Computed values

Q: What does PBE+U give for CaMnGe2O6 in C2/c?
A: The formation energy per atom is -2.45 eV per atom.

Task: estimate the DFT-LDA result for rhombohedral C1 N1 Nb1 Zr1 in R3m.
Answer: formation energy per atom -1.47 eV per atom

Task: estimate the EAM (force field) result for tetragonal Co3 Fe4 Pd1 in P4/mmm (P4/mmm configuration, 33% heteroatomic pairs).
Answer: atomic volume 11.8 Å3/atom

Task: estimate the r2SCAN+D3(BJ) result for rhombohedral Ga2 Se1 Te1 in R3m.
Answer: volumetric mass density 5.249 g cm⁻³, average nearest-neighbor distance ⟨d<sub>NN</sub>⟩ 2.495 Å, lattice parameter a 3.922 Å, cell parameter along the c axis 24.65 Å and average of the 4 shortest interatomic distances from the Ga site 2.530 Å

Q: What does GGA-PBEsol give for monoclinic Ge1 Pd1 Pt1 Si1 in P2<sub>1</sub>/m (+1% equibiaxial strain in (100))?
A: The atomic volume is 15.6 Å3/atom.

Q: What does r²SCAN give for SnSi3 in Pmn21?
A: The atomic volume is 23.3 Å3/atom.

Q: What does PBE+D3(BJ) give for orthorhombic Bi1 La1 O3 in Pmm2?
A: The electron band mass is 0.39 m₀.

Task: estimate the GGA-PBEsol result for orthorhombic In2 O4 Zn1 in Pnma (uniaxial strain ∥ [100]: +1.2%).
Answer: lattice parameter a 10.55 Å, cell length b 3.280 Å, cell parameter along the c axis 10.44 Å, volumetric mass density 6.601 g cm⁻³, average nearest-neighbor distance ⟨d<sub>NN</sub>⟩ 2.007 Å and shortest O–neighbor distance in the first coordination shell 1.853 Å

Q: What does r²SCAN give for hexagonal NiS (remark: without LO-TO splitting)?
A: The maximum zone-center phonon frequency (no LO-TO splitting) is 294 cm^-1.
Experiment gives NiS (R3m) a highest zone-centre phonon of 370 cm⁻¹ (Raman).

Q: What does GGA-PBE give for trigonal Hg1 Mg2 Se3 in P-3m1?
A: The lowest ω<sub>opt</sub>(Γ) (< 0 if imaginary) is -43.15 cm^-1.

Q: What does GGA-PBE give for orthorhombic Mo1 N3 Nb2 in Immm?
A: The density of states N(E) averaged over approximately E<sub>F</sub> ± 0.2 eV is 0.582 states/eV per atom.

Q: What does GGA-PBEsol give for a freestanding sheet of I2 Mg1 (uniaxial ΔL/L<sub>0</sub> = -1.6% along the in-plane direction orthogonal to a shortest lattice vector)?
A: The E<sub>vac</sub> − E<sub>CBM</sub> is 2.81 eV.